Computed values

According to HISS, MnSiTe4Tl2 (I-42m) has a V/N of 32 Å³ per atom. At the DFT-HSE06 level, Ru2PtNiN (P4/mmm) (at 10 GPa) shows a V/N of 12 Å³ per atom. At the DFT-PBEsol level, Br2ClCs2Hg2I3 (Pm) (uniaxially strained by +0.8% along [001]) shows a V/N of 44 Å³ per atom. At the DFT-PBEsol level, AgAl2Cu2Rh3 (Pmmm) (uniaxially strained by +1.6% along [010]) shows a V/N of 13 Å³ per atom. According to DFT-PBEsol, Sr3In2O6 (I4/mmm) (-0.75% biaxial strain in the (001) plane) has a V/N of 15 Å³ per atom. At the SevenNet-0+D3(BJ) (machine-learned potential) level, BiIn2Sb (P-4m2) shows a V/N of 37 Å³ per atom. According to r2SCAN+D3(BJ), C6H9NO4S (P2_1/c) (external pressure of 2 GPa) has a V/N of 9 Å³ per atom. When C6H9NO4S (P21/c) at ambient pressure is measured, the volume is 9.81 Å³/atom (223 K, diffraction). At the SG4 level, Zr4TaC3N2 (R-3m) shows a V/N of 12 Å³ per atom.